We ran r2SCAN+rVV10 on KTlLa2Se4 (space group R-3m) and found that its mass density is 5.47 g/cm3, its energy relative to competing phases is 0 meV/atom and its cohesive energy is 4.69 eV/atom.
When CsRbMg2P2 (space group P4/nmm) is calculated with r²SCAN, the heat of formation is -0.79 eV/atom.
When an interstitial H atom in Mo3As5Te2 (space group I4/mmm) is calculated with r2SCAN+rVV10, against HSE06's band edges, the formation energy of interstitial H⁺ with the Fermi level at the valence band maximum is 0.80 eV.
We ran r²SCAN on LiTlBa2Mg4W2O8(PO4)4 (space group C2) and found that its mass density is 5.09 g/cm3, its energy relative to competing phases is 48 meV/atom and its cohesive energy is 5.59 eV/atom.
When PbNbF6 (space group R-3m) is calculated with r²SCAN, the V/N is 21.8 Å³ per atom.
When the (20-1) surface of Mn2Fe7Si3 (space group P21/m) is calculated with r²SCAN, the work function Φ is 4.49 eV.
We ran r²SCAN on LiBC8 (space group C2/m) and found that its magnetic moment per atom is 0.00 μ_B/atom.
When Lu4Sn3O12 (space group P-1) is calculated with HSE, the V/N is 12.6 Å³ per atom.
When KLaHf2Te2O12 (space group Pc) is calculated with r²SCAN, the heat of formation is -2.51 eV/atom.
We ran r2SCAN+U, at the ground state's structure on Ca14Ac7P6NI28 (space group P3) and found that its estimated energy of the trivalent cerium 5d state below the bottom of the conduction band is 0.28 eV.
When Cs2Hf2CP2 (space group I4/mmm) is calculated with r2SCAN+rVV10, the magnetic moment per atom is 0.00 μ_B/atom.
We ran r²SCAN on LiPd6Pb (space group P63/mmc) and found that its bulk modulus B0 is 138 GPa.
When the (1-10) surface of In19AlSb4As16 (space group P1) is calculated with r²SCAN, the surface energy per unit area is 0.47 J/m^2.
We ran r²SCAN on AgFeO2 (space group Pna21) and found that its V/N is 13.8 Å³ per atom. When AgFeO2 (R-3m) is measured, the volume is 12.39 Å³/atom (diffraction).
When AlSbO4 (space group Pna21) is calculated with HSE, the calculated direct gap Eg^dir is 3.96 eV.
When the (211) surface plane of pyrochlore La2Sn2O7 is calculated with r²SCAN (remark: may be polar), the surface energy per unit area is 1.77 J/m^2.
When RuAuAl2 (space group P4/mmm) is calculated with r²SCAN, the magnetic moment per atom is 0.00 μ_B/atom.
We ran r²SCAN on Ti4Au2AlN2 (space group P63/mmc) (remark: the magnetic order is undecided) and found that its magnetic moment per atom is 0.06 μ_B/atom.
When Sc8Hf6N9 (space group R3m) is calculated with r²SCAN, the heat of formation is -1.68 eV/atom.
When Ba2Sr2ZnSc2HfO8Te2 (space group I-4m2) is calculated with HSE, the calculated direct gap Eg^dir is 3.07 eV and the calculated fundamental gap including spin–orbit effects is 2.80 eV.
We ran r²SCAN on the (001) surface plane of Ca6Sc15Th2HfO32 (space group Pm) and found that its surface energy per unit area is 1.11 J/m^2.
When Cu3ZnTi24Se48I (space group Pm) is calculated with r2SCAN+rVV10, the mass density is 4.77 g/cm3, the energy relative to competing phases is 27 meV/atom, the cohesive energy is 4.63 eV/atom and the DOS at the Fermi level is 0.36 per eV per atom.
We ran r2SCAN+rVV10 on Sr2HfSe4 (space group Pbca) and found that its V/N is 29.1 Å³ per atom.
We ran r²SCAN on the (110) surface of CaTh2Ge2 (space group P4/mbm) and found that its surface energy per unit area is 1.21 J/m^2.